monoclinic magnesium tungstate | DFT-HSE06 | computed band gap: 4.78 eV; vs expt.: band gap 4.95 eV (77 K, excitation threshold of thermally stimulated luminescence)
MoTiCSi (space group #160), at 6 GPa | TPSS | density of states within about 0.2 eV of the Fermi level: 0.773 states/eV per atom | mean Fermi velocity: 3.471 10⁵ m/s
Pd3Pt3Si8 (space group #10), on the lattice of Pd3Pt3Ge8 | DFT-r2SCAN | mean distance to the nearest neighbour: 2.499 Å | mean distance from the Si site to its first shell of neighbours: 2.641 Å
TiW6Al (space group #166) | r2SCAN+SOC | density of states within about 0.2 eV of the Fermi level: 0.611 states/eV per atom
CrO (chromium(II) oxide) (space group #131), -1.6% biaxial strain in the (001) plane | PBEsol+DMFT | computed band gap: 0.74 eV
Hf4N2AsS (space group #187), on the lattice of Hf4C2AsS | DFT-r2SCAN | density of states within about 0.2 eV of the Fermi level: 0.378 states/eV per atom
ZrTi2GeO8 (space group #8) | DFT-r2SCAN | shortest distance from O to its first shell of neighbours: 1.866 Å | longest distance from O to its first shell of neighbours: 2.436 Å
Cr8N (space group #136), on the lattice of V8N | DFT-PBEsol | elastic constant C33: 317.7 GPa | elastic constant C44: 76.67 GPa | Poisson's ratio (Hill average): 0.261 | longitudinal speed of sound in a polycrystal: 6.378 km/s | transverse speed of sound in a polycrystal: 3.626 km/s | elastic Debye temperature: 522.4 K
MgCu2SiSe4 (space group #121) | PET-OMAD-S (machine-learned potential) | lowest optical phonon at the zone centre (negative if imaginary): 59.30 cm⁻¹
Pb3Au2Hg2Sb4 (space group #164) | TPSS (remark: doubtful: the average over energy may be far from the value at the Fermi level itself, and can even change the other way) | density of states within about 0.4 eV of the Fermi level: 0.367 states/eV per atom
Cu2HgSiS4 (space group #121), at 2 GPa | DFT-PBEsol | hole mass (harmonic mean over directions): 0.349 m_e
HgZnSn2Sb4 (space group Ama2) | MACE-MPA-0 (machine-learned potential) | shear modulus (Hill average): 11.41 GPa | Young's modulus (Hill average): 31.22 GPa | highest zone-centre vibration of the computed cell: 188.8 cm⁻¹ | energy relative to the I-4 order: 16.04 meV/atom | Poisson's ratio (Hill average): 0.369 | longitudinal speed of sound in a polycrystal: 3.017 km/s
Sn3Ge12Pb (space group #156) | DFT-r2SCAN | volume: 26.1 Å³ per atom
CoO (cobalt(II) oxide) (space group #216), spins up-up-down-down | r2SCAN+SOC | magnetic moment: 0.00 μB per atom
PbHfS3 (space group #167) | DFT-r2SCAN | volume: 23.3 Å³ per atom; vs expt.: PbHfS3 (Pnma): volume 23.40 Å³/atom (diffraction)
Li3GaN2 (space group Ia-3) | DFT-PBEsol | lowest optical phonon at the zone centre (negative if imaginary): 143.9 cm⁻¹ | mean electronic relative permittivity: 5.171 | long-wavelength refractive index (mean over directions): 2.274 | birefringence (extraordinary less ordinary index): 0.000